DFT results

monoclinic C₃H₆NSb in #15, P = 1 GPa by rVV10 => frequency of the lowest Γ-point optical mode (negative values denote imaginary frequencies) 33.13 cm-1
rhombohedral SnCsF₃ in #161, cell parameters taken from CsPbF₃ by LAK (remark: doubtful) => m_e* 0.92 m₀
monoclinic FeO₂Cl in #12 by r²SCAN => V/N 12.9 Å^3/atom
Zr₂GeC MAX phase, (0001)-plane biaxial strain: +2.25% by GGA-PBEsol => electronic density of states near the Fermi level (within about 0.2 eV) 0.376 states/eV per atom, energy relative to the unstrained structure 13.56 meV/atom, mean in-plane stress (negative in compression) 5.888 GPa
orthorhombic HgMgSeTe in #25 by HSEsol => computed smallest valence-to-conduction band gap at the same k-point 1.156 eV
tetragonal PdIr₃La₂Si₄ in #115 by GGA-PBEsol => K_0 168 GPa
Hf3VSe8 in R-3m by MN15-L (remark: doubtful) => electronic density of states near the Fermi level (within about 0.4 eV) 0.333 states/eV per atom, largest local magnetic moment (spin contribution) 1.790 Bohr magnetons
tetragonal Ga₅CoLu in #123, -1.6% uniaxial deformation along [110] by r²SCAN => lattice parameter along the a axis 4.125 Å, cell length c 6.694 Å, mass density 8.496 g/cm³, nearest-neighbor distance averaged over all atoms 2.557 Å, min. Ga–1NN distance 2.426 Å, maximum distance from Ga to its first-shell neighbors 2.948 Å [lab value: unstrained Ga5CoLu (HoCoGa5-type tetragonal, P4/mmm): a = 4.184, c = 6.718 Å (single crystal)]